DFT (PBE) run on Ga7CCl12 in R-3, rhombohedral, under 8 GPa finished: electronic DOS in a window of about ±0.4 eV centered on the Fermi energy = 0.163 states/eV per atom
GW (G₀W₀@LDA) run on Te (tellurium) in P3121, trigonal finished: theoretical band gap = 0.6 eV [expt.: band gap = 0.33 eV]
vdW-DF run on theta-tantalum nitride in P-6m2, hexagonal, uniaxial strain ε = +2.4% along [1-100] finished: lowest Γ-point phonon frequency excluding acoustic modes (imaginary reported as negative) = 471.9 cm⁻¹
r2SCAN meta-GGA run on TaScBa2O6 in P4/mmm, tetragonal, -3.6% biaxial strain in (001), no Poisson relaxation finished: lowest Γ-point phonon frequency excluding acoustic modes (imaginary reported as negative) = 99.84 cm⁻¹, mean high-frequency relative permittivity = 4.690, mean long-wavelength refractive index = 2.166
HSE06@PBE run on Nb2Zr2Ca2SrO12 in R-3m, rhombohedral finished: theoretical lowest direct band-gap energy E_dir = 4.199 eV
DFT-LDA run on SnPbO2 in P4mm, tetragonal, uniaxial strain ε = +0.5% along [110] finished: strain-induced change in total energy = 0.197 meV atom⁻¹, uniaxial normal stress (compression negative) = 0.696 GPa
SevenNet-0 (machine-learned potential) run on InCdYO4 in R3m, rhombohedral finished: Hill shear modulus = 28.62 GPa, E_VRH = 79.11 GPa, second-order elastic constant C11 = 173.1 GPa, second-order elastic constant C12 = 128.1 GPa, second-order elastic constant C13 = 64.48 GPa, second-order elastic constant C33 = 161.3 GPa
r2SCAN meta-GGA run on PdAu in R-3m finished: atomic volume = 16 Å^3/atom
r2SCAN meta-GGA run on CuAl in P4/mmm, tetragonal, biaxial ε∥ = +2%, (110) plane (remark: without LO-TO splitting) finished: highest optical phonon frequency at Γ = 254 cm⁻¹
HSE06 hybrid DFT run on alpha-chromia finished: theoretical band gap = 4.5 eV [expt.: band gap = 3.3 eV (mostly optical)]
r2SCAN meta-GGA run on RbKCa2F6 in Fm-3m, +3% uniaxial strain along [001] finished: strain-induced change in total energy = 4.693 meV atom⁻¹, uniaxial normal stress (compression negative) = 3.073 GPa
DFT (PBEsol) run on Al2NiRu in P4/mmm, tetragonal, biaxial ε∥ = +0.8%, (001) plane finished: lowest Γ-point phonon frequency excluding acoustic modes (imaginary reported as negative) = 163.4 cm⁻¹
PET-OMat-S+D3(BJ) (machine-learned potential) run on AuAgTe in Cmcm, orthorhombic (remark: doubtful: it relaxed to a cell whose proportions differ from the given one's by over 8%; without LO-TO splitting) finished: highest optical phonon frequency at Γ = 183 cm⁻¹
PBE+D4 run on AlIn5N6 in Cm, monoclinic, under 2.5 GPa finished: theoretical lowest direct band-gap energy E_dir = 0.267 eV
r2SCAN meta-GGA run on Zn3Y in Fm-3m, cubic, under 3 GPa finished: theoretical band gap = 0.0 eV
DFT (PBEsol) run on WFe4TeO12 in Cmmm, orthorhombic, at the lattice parameters of Fe4TeSeO12 finished: net magnetization = 0.3 Bohr magnetons per atom